DFT results

Crystal	Space group	System	Functional	Atomic volume [Å^3/atom]	expt.
antifluorite Li2S	Fm-3m	-	PBEsol	15.1	volume 15.62 Å³/atom (diffraction)
GeSi3	Fmm2	[100] axis strained uniaxially by +1%	SCAN	21.9	-